r2SCAN meta-GGA predicts that Sr<sub>2</sub>As<sub>2</sub>O<sub>7</sub> [P-1] has a volume per atom of 15 A^3/atom.
r2SCAN+rVV10 gives Pb<sub>27</sub>CoSn<sub>8</sub>Te<sub>36</sub> [Pm] a volume per atom of 34 A^3/atom.
Experimentally, CsSbS2 (P21/c) has a volume of 32.64 Å³/atom (diffraction). r2SCAN meta-GGA predicts that CsSbS<sub>2</sub> [P2<sub>1</sub>/c] has a volume per atom of 34 A^3/atom.
r2SCAN meta-GGA gives Co<sub>8</sub>Cu [I4/mmm] a volume per atom of 11 A^3/atom.
Experimentally, KCu2TaSe4 (Ama2) has a volume of 25.52 Å³/atom (diffraction). r2SCAN+rVV10 gives KCu<sub>2</sub>TaSe<sub>4</sub> [Ama2] a volume per atom of 25 A^3/atom.
Experiment gives TlSe (I4/mcm) a volume of 28.02 Å³/atom (diffraction). r2SCAN+rVV10 predicts that tetragonal TlSe [I4/mcm] has a volume per atom of 28 A^3/atom.
r2SCAN+rVV10 gives Pb<sub>3</sub>As<sub>2</sub>Te<sub>2</sub>S<sub>4</sub> [R-3m] a volume per atom of 26 A^3/atom.
r2SCAN+rVV10 predicts that Ho5AsTe5 [C2/m] has a volume per atom of 29 A^3/atom.